DFT results

Within PBE, matlockite-type CaFCl is found to have a static dielectric constant of 12.4. Within MACE-MPA-0 (machine-learned potential), rhombohedral InGaAl₂O₆ [No. 146] (+3% [112̄0] uniaxial strain) is found to have a volume of 10.1 Å³/atom. Within revPBE, brannerite cadmium metavanadate ((010) plane strained biaxially by +1%) (remark: doubtful) is found to have a mean electron effective mass of 1.70 m_e. Within PBEsol, BaSrHf2O6 [I-42m] (+2% biaxial strain in the (110) plane) is found to have an energy relative to the unstrained cell of 12.70 meV/atom and a mean in-plane stress, positive in tension of 7.007 GPa. Within MACE-MPA-0 (machine-learned potential), trigonal Hg₄SSeTe₂ [No. 156] is found to have a bulk modulus of 38 GPa. Within PBEsol, L21 MnPt₂Al (cell parameters taken from MnAu₂Al) is found to have a density of states within about 0.2 eV of the Fermi level of 0.500 states/eV per atom, a mean Fermi velocity of 6.728 10⁵ m/s, a spin polarisation near the Fermi level of -15.52 % and a largest spin moment on one atom of 3.733 μB. CoGe2 [Cmce] was studied in TPSS, where its density of states within about 0.4 eV of the Fermi level equals 0.404 states/eV per atom. orthorhombic LiScSe₂ [No. 74] was studied in LDA, where its transverse speed of sound in a polycrystal equals 3.073 km/s and its elastic Debye temperature equals 379.1 K. Within HSE06, tetragonal TaVSe₅ [No. 107] is found to have a largest spin moment on one atom of 1.413 μB. Within r²SCAN, triclinic Na₅H₇Se₄O₁₈ [No. 2] ((010) plane strained biaxially by -1.2%) is found to have a longest distance from Na to its first shell of neighbours of 2.923 Å and a strain normal to the (010) plane of 0.877 %. tetragonal MgHgZn₂Te₄ [No. 115] (-2.25% [100] uniaxial strain) was studied in r²SCAN, where its mean electron effective mass equals 0.11 m_e. ReO3-type tungstia was studied in PBE, where its volume equals 14.1 Å³/atom. Measurements on WO3 (P21/c) find a volume of 13.22 Å³/atom (diffraction). tetragonal Hg₂BrI [No. 107] (+3% biaxial strain parallel to (110), zero out-of-plane strain) was studied in r²SCAN, where its hole mass (harmonic mean over directions) equals 1.225 m_e, its energy relative to the unstrained cell equals 11.02 meV/atom and its mean in-plane stress, positive in tension equals 1.525 GPa. Within PBE, rhombohedral Ga₃AlO₆ [No. 146] is found to have a bulk modulus of 207 GPa. Ge3Si [P3m1] was studied in PBE, where its lattice constant a equals 4.005 Å, its lattice constant c equals 6.610 Å, its density equals 4.449 g/cm³ and its mean distance to the nearest neighbour equals 2.450 Å. Within rSCAN, CaCu5-type LaCo5 [P6/mmm] is found to have a density of states within about 0.2 eV of the Fermi level of 1.312 states/eV per atom, a spin polarisation near the Fermi level of -77.69 % and a largest spin moment on one atom of 1.770 μB. Experimentally, it has an ordered moment of 1.76 μB (for Co, 293 K, time-of-flight neutron powder diffraction). Within PBE+D3(BJ), trigonal ReSSe [No. 156] (cell parameters taken from WSSe) is found to have a density of states within about 0.4 eV of the Fermi level of 0.787 states/eV per atom, a spin polarisation near the Fermi level of 4.09 % and a largest spin moment on one atom of 0.372 μB. rhombohedral Zr₂CN [No. 166] ((0001) plane strained biaxially by +3%) was studied in r²SCAN, where its strain normal to the (0001) plane equals -1.708 %. Within LDA, monoclinic Y₆ScGaN₈ [No. 12] is found to have a lattice constant a of 21.70 Å, a lattice constant b of 3.324 Å, a lattice constant c of 5.823 Å, a density of 6.043 g/cm³, a mean distance to the nearest neighbour of 2.320 Å and a β of the conventional cell of 95.94 °. orthorhombic InGa₄P₅ [No. 44] (+4.5% strain along [100], no Poisson relaxation) was studied in PBE, where its hole mass (harmonic mean over directions) equals 0.178 m_e, its energy relative to the unstrained cell equals 17.16 meV/atom and its uniaxial stress, positive in tension equals 5.512 GPa. Within PBE+D3(BJ), AgYF2I2 [R3m] (on the lattice of NaYF2I2) is found to have a mean distance to the nearest neighbour of 2.501 Å and a mean distance from the Ag site to its 6 nearest neighbours of 2.882 Å. ZrHfO4 [P-4m2] (+1% biaxial strain in the (001) plane) was studied in GW (G0W0 from PBEsol), where its calculated smallest direct gap equals 5.872 eV. Within LDA, orthorhombic IrNiGeSi [No. 31] is found to have a density of states within about 0.2 eV of the Fermi level of 0.191 states/eV per atom. cubic cadmium difluoride ((111) plane strained biaxially by +2.4%) was studied in PBE+D3, where its volume equals 13.9 Å³/atom. Experiment gives unstrained CdF2 (Fm-3m) a volume of 13.03 Å³/atom (diffraction). cubic strontium titanium trioxide [No. 221] was studied in HSE06, where its calculated smallest direct gap equals 3.777 eV. In experiments on SrTiO3 (Pm-3m), the smallest direct gap is 3.75 eV (cubic perovskite). Within PBEsol, rhombohedral barium metatitanate [No. 160] is found to have a volume of 12.9 Å³/atom. Experimentally, it has a volume of 12.83 Å³/atom (diffraction). trigonal WMoN₂ [No. 156] (+3% biaxial strain parallel to (0001), zero out-of-plane strain) was studied in r²SCAN, where its mean distance to the nearest neighbour equals 2.193 Å, its shortest distance from N to its first shell of neighbours equals 2.154 Å and its longest distance from N to its first shell of neighbours equals 2.308 Å. Within PET-OMat-S (machine-learned potential), fct iron platinum ((001) plane strained biaxially by +1%) is found to have a volume of 13.1 Å³/atom. Experiment gives unstrained FePt (P4/mmm) a volume of 13.80 Å³/atom (diffraction). Al3InP4 [P-43m] (+1% uniaxial strain along [001]) was studied in PBE+D3(BJ), where its volume equals 21.8 Å³/atom. Within PBEsol, rhombohedral InAlPSb [No. 160] is found to have a calculated band gap of 0.16 eV. Within PBEsol, TeMoSe6 [P4/mmm] (at 5 GPa) is found to have a density of states within about 0.2 eV of the Fermi level of 0.656 states/eV per atom. Within PBEsol, orthorhombic TaWO₅ [No. 38] ((100) plane strained biaxially by +1.5%) is found to have a lattice constant a of 3.825 Å, a lattice constant b of 3.876 Å, a lattice constant c of 13.12 Å, a density of 7.592 g/cm³, a mean distance to the nearest neighbour of 1.937 Å and a shortest distance from O to its first shell of neighbours of 1.903 Å.